Computed values

Compound & Space group & Case & Functional & Remark & Mean atomic volume [Å^3/atom] & lab value \\
\hline
K$_{2}$AgSbO$_{4}$ & I$\bar{4}$ & - & r²SCAN+D3(BJ) & - & 17.8 & - \\
Li$_{2}$YO$_{6}$I & R$\bar{3}$ & under 16 GPa pressure & DFT-PBEsol & - & 10.3 & - \\
ZrAgGa2 & P4/mmm & - & optB86b-vdW & - & 17.4 & - \\
L12 Fe$_{3}$Ga & - & -1% biaxial strain parallel to (001) & DFT-PBEsol & - & 11.6 & unstrained Fe3Ga (Pm-3m): volume = 12.67 Å³/atom (diffraction) \\
triclinic magnesium pyrovanadate & - & +1.6% uniaxial deformation along [100] & DFT-r2SCAN & - & 12.1 & unstrained Mg2V2O7 (P-1): volume = 12.13 Å³/atom (diffraction) \\
Ca$_{4}$As$_{2}$ClBr & P2/m & - & DFT-HSE06 & - & 27.9 & - \\
CaCuGe & P4/nmm & - & HSEsol & - & 19.7 & CaCuGe (Pna21): volume = 19.46 Å³/atom (diffraction) \\
wurtzite CdS & P63mc & +1% uniaxial strain along [11-20] & vdW-DF-C09 & - & 25.3 & unstrained CdS (P63mc): volume = 25.12 Å³/atom (diffraction) \\
ordered Si$_{0.5}$Sn$_{0.5}$ & P3m1 & +1.2% biaxial strain parallel to (10$\bar{1}$0) & SevenNet-0 (machine-learned potential) & - & 27.3 & - \\
LaCuS$_{2}$ & Pmma & - & DFT-HSE06 & - & 24.8 & LaCuS2 (P21/c): volume = 20.86 Å³/atom (diffraction) \\
Cs$_{2}$ZrBr$_{5}$I & I4mm & +0.8% biaxial strain parallel to (100) & SevenNet-l3i5 (machine-learned potential) & - & 41.3 & - \\
AlSn$_{3}$C$_{3}$N & Pm & - & SevenNet-0 (machine-learned potential) & - & 15.1 & - \\
In2BP3 & I-4m2 & - & PET-MAD-S 1.6 (machine-learned potential) & - & 20.3 & - \\
La₃Y₂LuSb₃Bi₃ & Cm & - & MACE-MPA-0 (machine-learned potential) & - & 33.1 & - \\
WNi & Cmcm & - & DFT-HSE06 & - & 12.9 & - \\
AlBAs$_{2}$ & R3m & under 15 GPa pressure & DFT (LDA) & - & 15.5 & - \\
ScHf$_{2}$Zr$_{2}$ & C2/m & - & rev-vdW-DF2 & - & 22.3 & - \\
CdZnSi$_{2}$SbP$_{3}$ & P1 & - & DFT-HSE06 & - & 22.1 & - \\
BaAgZn$_{2}$Ga & Imm2 & - & DFT-PBEsol & - & 21.8 & - \\
AgAlSe2 & P42/m & - & DFT (LDA) & - & 26.2 & AgAlSe2 (I-42d): volume = 23.83 Å³/atom (diffraction) \\
Y$_{2}$TiRh$_{3}$ & P4/mmm & - & PET-OMat-S (machine-learned potential) & - & 18.4 & - \\
FrRb2TaO4 & I-42m & -1% biaxial strain in the (001) plane & DFT-PBEsol & - & 23.3 & - \\
Hf$_{2}$Si (dihafnium silicide) & I4/mcm & - & BEEF-vdW & - & 18.7 & - \\
Ba2BiSbO6 & R-3 & - & DFT-r2SCAN & - & 15.7 & volume = 15.66 Å³/atom (diffraction) \\
Ti$_{2}$SiAsTe$_{2}$ & P$\bar{4}$m2 & - & SCAN+rVV10 & - & 20.9 & - \\
Rb$_{2}$AuI & R$\bar{3}$m & - & GAM & - & 49.8 & - \\
CaLaFe2C2 & Imma & - & BEEF-vdW & - & 16.6 & - \\
Ba$_{2}$SrRuO$_{6}$ & I4/m & -1.5% biaxial strain parallel to (001) & DFT-PBEsol & not the ground state & 14.9 & - \\
La$_{4}$SnS$_{3}$ & I4/mmm & - & OFR2 & doubtful: the cell isn't fully relaxed & 27.3 & - \\
Tl$_{3}$VO$_{4}$ (thallium(I) orthovanadate) & Imm2 & +0.75% uniaxial deformation along [100] & DFT-PBEsol & - & 19.2 & - \\
PbGaAlTe$_{4}$ & P4/nbm & - & B3LYP & - & 35.3 & - \\
SrMgCo$_{2}$Si$_{2}$ & P$\bar{3}$m1 & - & DFT-PBEsol & - & 16.8 & - \\